Ba4Nb2O9 [P63/m], +2.4% biaxial strain in the (0001) plane, other dimensions held by PBE0 => theoretical Eg (direct) 5.888 eV
rock-salt lead telluride [Fm-3m], uniaxial strain ε = +1.2% along [001] by PBE0 => theoretical Eg (direct) 1.718 eV; vs observed: unstrained PbTe (rocksalt, Fm-3m): smallest direct gap 0.32 eV (300 K)
ordered Mg₀.₂Cd₀.₄Zn₀.₄Te [Imm2] by rSCAN => theoretical Eg (direct) 1.639 eV
AlB₃N₃P [Pmm2], P = 4.5 GPa by DFT-LDA => theoretical Eg (direct) 1.085 eV
InSbSe3 [R3m], +0.75% biaxial strain in the (0001) plane by DFT-LDA => theoretical Eg (direct) 0.572 eV; vs observed: unstrained InSbSe3 (Pnma): band gap 0.92 eV (optical measurement)
Li2TaNbO6 [P4/m] by DFT (PBE) => theoretical Eg (direct) 2.443 eV
InGaAl4N6 [P3m1], at 7.5 GPa by PBE0@PBE => theoretical Eg (direct) 3.395 eV
vacancy-ordered double perovskite cesium hafnium chloride, +3% biaxial strain parallel to (110) by hybrid DFT (HSE06) => theoretical Eg (direct) 5.195 eV; vs observed: unstrained Cs2HfCl6 (Fm-3m): optical gap 5.6 eV (powder, photoluminescence excitation maximum of the intrinsic 375 nm emission)
KTlCl₂ [P-3m1] by GW (G₀W₀@PBE) => theoretical Eg (direct) 5.666 eV
GeSnS3Se [P3m1], -1.5% biaxial strain in the (0001) plane by hybrid DFT (HSE06) => theoretical Eg (direct) 1.299 eV
Bi₂Te₃ (bismuth telluride) [Pnma] by SCAN => theoretical Eg (direct) 0.683 eV; vs observed: Bi2Te3 (R-3m): smallest direct gap 0.18 eV
chalcopyrite BeSiAs₂ by DFT (PBE) => theoretical Eg (direct) 1.067 eV